Simulation summary

compound; space group; functional; remark; formation enthalpy [eV per atom]; expt.
Al2Rh; P4/mmm, tetragonal; MACE-MPA-0 (machine-learned potential); -; -0.71; -
CaSi2; P4132; rSCAN; doubtful: it includes the strain energy of another functional's geometry; -0.37; CaSi2 (R-3m): formation enthalpy = -113 kJ/mol (give or take 0.017, at 298 K, from vapour pressures by Knudsen effusion)
RbFeF3; Pm-3m, cubic; RPBE; "not the ground state; doubtful: it includes the strain energy of another functional's geometry"; -2.15; -
TlGa3AlAs5; R3m, rhombohedral; WC; doubtful: it includes the strain energy of another functional's geometry; -0.21; -
MnPtAgGa; F-43m, cubic; LDA; -; -0.10; -
Sr2InTaO6; P21/c; PBEsol; -; -2.80; -
NbP; I41md, tetragonal; PBEsol; -; -1.10; -
Al5P3Sb2; R3m, rhombohedral; PBEsol; -; -0.32; -
Bi4As; I4/mmm, tetragonal; r2SCAN+D3(BJ); doubtful: it includes the strain energy of another functional's geometry; 0.24; -
ZnAl2S2Se2; Cmm2, orthorhombic; r²SCAN; doubtful: it includes the strain energy of another functional's geometry; -1.08; -
RhRu4; R-3m, rhombohedral; PET-OMat-S (machine-learned potential); -; 0.08; -
ZrVCN; P4/mmm; PBEsol; doubtful; -0.92; -
TiW2VSi4; Pmm2, orthorhombic; PET-MAD-S 1.6 (machine-learned potential); doubtful: it relaxed to a cell whose proportions differ from the given one's by over 8%; -0.19; -
CaMgO2; Fd-3m, cubic; PBEsol; doubtful: it includes the strain energy of another functional's geometry; -2.84; -
Sc4GaN5; C2/m, monoclinic; PET-OMat-S (machine-learned potential); -; -1.56; -
BaSrCa2Sn2; Pmn21, orthorhombic; PET-OMAD-S (machine-learned potential); -; -0.71; -
CuCd4As3; P-6m2, hexagonal; PBE+D3(BJ); doubtful: it includes the strain energy of another functional's geometry; 0.15; -
NbW3S8; P-6m2, hexagonal; PET-MAD-S 1.6 (machine-learned potential); doubtful: it includes the strain energy of another functional's geometry; -0.99; -
Zr2NbN3; P-3m1, trigonal; WC; -; -1.91; -
NaNi2; Fd-3m, cubic; PBEsol; -; 0.32; -
MgZn2SSe2; P3m1, trigonal; r²SCAN; -; -1.11; -
NaCdHBr2; Pmmm, orthorhombic; PBEsol+D3(BJ); -; -1.03; -
Sc7InN8; Cmmm; PET-OMAD-S (machine-learned potential); -; -1.80; -
AlB2-type ZrB2; P6/mmm, hexagonal; MACE-MPA-0 (machine-learned potential); -; -1.00; formation enthalpy = -322.6 kJ/mol (C32, 298 K)